{"compound": "C4H10N12O8", "space_group": "C2/c", "system": "at 1.5 GPa", "method": "rVV10", "mean atomic volume [Å3/atom]": 9, "experiment": "C4H10N12O8 (C2/c) at ambient pressure: volume = 10.27 Å³/atom (296 K, diffraction)"}
{"compound": "Sc2AgCu2", "space_group": "I4/mmm", "method": "PET-MAD-S 1.6 (machine-learned potential)", "mean atomic volume [Å3/atom]": 17}
{"compound": "RhCo", "space_group": "No. 12", "method": "MACE-MPA-0 (machine-learned potential)", "mean atomic volume [Å3/atom]": 13}
{"compound": "C5Br8F4N2O", "space_group": "No. 15", "method": "rVV10", "mean atomic volume [Å3/atom]": 19}